{"formula": "trigonal Zn₆S₂Se₃Te", "sg": "P3m1", "xc": "PET-MAD-S 1.6 (machine-learned potential)", "elastic stiffness c44 [GPa]": 25.07, "Voigt-Reuss-Hill Poisson ratio ν_VRH": 0.295, "polycrystalline P-wave velocity [km/s]": 4.487, "aggregate shear-wave velocity VS [km/s]": 2.421, "Debye temperature ΘD from the average sound velocity [K]": 284.6}
{"formula": "cubic Cu₂S", "sg": "Pn3̄m", "xc": "r2SCAN meta-GGA", "elastic stiffness c44 [GPa]": 1.83, "Voigt-Reuss-Hill Poisson ratio ν_VRH": 0.487, "polycrystalline P-wave velocity [km/s]": 4.067}
{"formula": "trigonal CdHgSSe", "sg": "P3m1", "xc": "RPBE", "elastic stiffness c44 [GPa]": 11.51, "Voigt-Reuss-Hill Poisson ratio ν_VRH": 0.353, "polycrystalline P-wave velocity [km/s]": 3.186, "aggregate shear-wave velocity VS [km/s]": 1.519, "Debye temperature ΘD from the average sound velocity [K]": 163.6}
{"formula": "PbCdSe2", "sg": "P4/mmm", "xc": "PET-OMAD-S (machine-learned potential)", "elastic stiffness c44 [GPa]": 15.06, "Voigt-Reuss-Hill Poisson ratio ν_VRH": 0.303, "polycrystalline P-wave velocity [km/s]": 3.392, "aggregate shear-wave velocity VS [km/s]": 1.802, "Debye temperature ΘD from the average sound velocity [K]": 203.7}
{"formula": "trigonal InGa₇Se₈", "sg": "P3m1", "xc": "MACE-MPA-0+D3(BJ) (machine-learned potential)", "elastic stiffness c44 [GPa]": 12.27}
{"formula": "trigonal NiCuSbAs", "sg": "P3m1", "xc": "PET-OMat-S (machine-learned potential)", "elastic stiffness c44 [GPa]": 22.92, "Voigt-Reuss-Hill Poisson ratio ν_VRH": 0.368, "polycrystalline P-wave velocity [km/s]": 4.215, "aggregate shear-wave velocity VS [km/s]": 1.928, "Debye temperature ΘD from the average sound velocity [K]": 251.1}
{"formula": "tetragonal NiGa₂Te₄", "sg": "P4̄2m", "xc": "PET-OMat-S (machine-learned potential)", "elastic stiffness c44 [GPa]": 15.07, "highest Gamma-point phonon wavenumber of the calculated cell [cm⁻¹]": 213.6, "Voigt-Reuss-Hill Poisson ratio ν_VRH": 0.333, "polycrystalline P-wave velocity [km/s]": 2.848, "aggregate shear-wave velocity VS [km/s]": 1.425, "Debye temperature ΘD from the average sound velocity [K]": 153.7}
{"formula": "tetragonal Pb₄C₃Ge", "sg": "P4̄m2", "xc": "PET-OMAD-S (machine-learned potential)", "elastic stiffness c44 [GPa]": 39.08}
{"formula": "hexagonal Cr₃Fe₃Bi₂", "sg": "P6̄m2", "xc": "MACE-MPA-0 (machine-learned potential)", "elastic stiffness c44 [GPa]": 32.07}
{"formula": "trigonal SnGe₂S₃", "sg": "P3̄m1", "xc": "DFT (PBEsol)", "elastic stiffness c44 [GPa]": 66.02, "Voigt-Reuss-Hill Poisson ratio ν_VRH": 0.229, "polycrystalline P-wave velocity [km/s]": 5.120, "aggregate shear-wave velocity VS [km/s]": 3.037, "Debye temperature ΘD from the average sound velocity [K]": 365.8}
{"formula": "tetragonal Ca₂Sb", "sg": "I4/mmm", "xc": "DFT (PBE)", "remark": "doubtful", "elastic stiffness c44 [GPa]": 23.52, "Voigt-Reuss-Hill Poisson ratio ν_VRH": 0.205, "polycrystalline P-wave velocity [km/s]": 4.437, "aggregate shear-wave velocity VS [km/s]": 2.704, "Debye temperature ΘD from the average sound velocity [K]": 280.1}
{"formula": "rhombohedral TlBGaAl₂As₅", "sg": "R3m", "xc": "PET-OMat-S (machine-learned potential)", "elastic stiffness c44 [GPa]": 27.62}
{"formula": "rhombohedral Pt₄P₇Sb", "sg": "R3", "xc": "MACE-MPA-0 (machine-learned potential)", "elastic stiffness c44 [GPa]": 101.2, "Voigt-Reuss-Hill Poisson ratio ν_VRH": 0.275, "polycrystalline P-wave velocity [km/s]": 5.646, "aggregate shear-wave velocity VS [km/s]": 3.145, "Debye temperature ΘD from the average sound velocity [K]": 406.9}
{"formula": "AlCu", "sg": "P4/mmm", "xc": "PET-OMAD-S (machine-learned potential)", "elastic stiffness c44 [GPa]": 45.22}
{"formula": "trigonal ZrSSe", "sg": "P3̄m1", "xc": "PET-OMat-S+D3(BJ) (machine-learned potential)", "elastic stiffness c44 [GPa]": 15.47}
{"formula": "trigonal Bi₂SbTe₂S", "sg": "P3̄m1", "xc": "MACE-MPA-0 (machine-learned potential)", "elastic stiffness c44 [GPa]": 36.52, "Voigt-Reuss-Hill Poisson ratio ν_VRH": 0.393, "polycrystalline P-wave velocity [km/s]": 2.946, "aggregate shear-wave velocity VS [km/s]": 1.239, "Debye temperature ΘD from the average sound velocity [K]": 134.1}
{"formula": "rhombohedral Zn₂SnGeO₆", "sg": "R3", "xc": "SevenNet-l3i5 (machine-learned potential)", "elastic stiffness c44 [GPa]": 71.92}
{"formula": "rhombohedral TiWMoC₂", "sg": "R3m", "xc": "PET-OMat-S (machine-learned potential)", "elastic stiffness c44 [GPa]": 111.8, "Voigt-Reuss-Hill Poisson ratio ν_VRH": 0.283, "polycrystalline P-wave velocity [km/s]": 6.275, "aggregate shear-wave velocity VS [km/s]": 3.450, "Debye temperature ΘD from the average sound velocity [K]": 502.4}
{"formula": "bcc K", "xc": "DFT (PBEsol)", "elastic stiffness c44 [GPa]": 2.91, "Voigt-Reuss-Hill Poisson ratio ν_VRH": 0.339, "measured": "C44 1.88 GPa (single crystal, 298 K, adiabatic), Poisson's ratio 0.35 (bcc)"}
{"formula": "trigonal WTaRh₃Al₇", "sg": "P312", "xc": "PET-OMAD-S (machine-learned potential)", "elastic stiffness c44 [GPa]": 62.49, "Voigt-Reuss-Hill Poisson ratio ν_VRH": 0.315, "polycrystalline P-wave velocity [km/s]": 5.548, "aggregate shear-wave velocity VS [km/s]": 2.881, "Debye temperature ΘD from the average sound velocity [K]": 391.0}
{"formula": "trigonal TaNbMo₂P₄", "sg": "P3m1", "xc": "SevenNet-l3i5 (machine-learned potential)", "elastic stiffness c44 [GPa]": 141.1}
{"formula": "hcp Ti", "xc": "EAM (force field)", "elastic stiffness c44 [GPa]": 36.39, "measured": "C44 47 GPa (hcp, single crystal)"}
{"formula": "Co2As", "sg": "P4/nmm", "xc": "PET-OMat-S (machine-learned potential)", "elastic stiffness c44 [GPa]": 18.48, "Voigt-Reuss-Hill Poisson ratio ν_VRH": 0.371}
{"formula": "Al", "xc": "DFT-LDA", "elastic stiffness c44 [GPa]": 38.80, "measured": "C44 28 GPa (fcc, single crystal, 298 K)"}
{"formula": "PtSe", "sg": "Fm-3m", "case": "on the lattice of PdSe", "xc": "DFT (PBE)", "elastic stiffness c44 [GPa]": 12.97, "Voigt-Reuss-Hill Poisson ratio ν_VRH": 0.381}
{"formula": "hexagonal CoCu", "sg": "P6̄m2", "xc": "MEAM (force field)", "elastic stiffness c44 [GPa]": 52.06, "Voigt-Reuss-Hill Poisson ratio ν_VRH": 0.354, "polycrystalline P-wave velocity [km/s]": 5.673, "aggregate shear-wave velocity VS [km/s]": 2.695, "Debye temperature ΘD from the average sound velocity [K]": 398.6}
{"formula": "hexagonal WMoS₂Te₂", "sg": "P6̄m2", "xc": "rVV10", "elastic stiffness c44 [GPa]": 15.27}
{"formula": "Pb3SnTi2O9", "sg": "P4mm", "xc": "SevenNet-l3i5 (machine-learned potential)", "elastic stiffness c44 [GPa]": 4.33}
{"formula": "rhombohedral Mg₅S₃Se₂", "sg": "R3m", "xc": "PET-MAD-S 1.6 (machine-learned potential)", "elastic stiffness c44 [GPa]": 16.88, "Voigt-Reuss-Hill Poisson ratio ν_VRH": 0.335, "polycrystalline P-wave velocity [km/s]": 5.540, "aggregate shear-wave velocity VS [km/s]": 2.760, "Debye temperature ΘD from the average sound velocity [K]": 319.1}
{"formula": "rhombohedral RuTa₃O₈", "sg": "R3̄", "xc": "SevenNet-0 (machine-learned potential)", "elastic stiffness c44 [GPa]": 69.96, "Voigt-Reuss-Hill Poisson ratio ν_VRH": 0.363, "polycrystalline P-wave velocity [km/s]": 5.679, "aggregate shear-wave velocity VS [km/s]": 2.631, "Debye temperature ΘD from the average sound velocity [K]": 398.6}
{"formula": "tetragonal TlInBi₂", "sg": "P4/mmm", "xc": "SevenNet-0 (machine-learned potential)", "elastic stiffness c44 [GPa]": 3.07}
{"formula": "Pd", "xc": "DFT (PBE)", "elastic stiffness c44 [GPa]": 64.68, "Voigt-Reuss-Hill Poisson ratio ν_VRH": 0.391, "polycrystalline P-wave velocity [km/s]": 4.392, "aggregate shear-wave velocity VS [km/s]": 1.861, "Debye temperature ΘD from the average sound velocity [K]": 252.7, "measured": "C44 71.7 GPa (at room temperature, on a single crystal), Poisson's ratio 0.393 (polycrystal, 291 K, pure, cast), longitudinal speed of sound 4540 m/s (fcc, 293 K), transverse speed of sound 1900 m/s (fcc), Debye temperature 267 K"}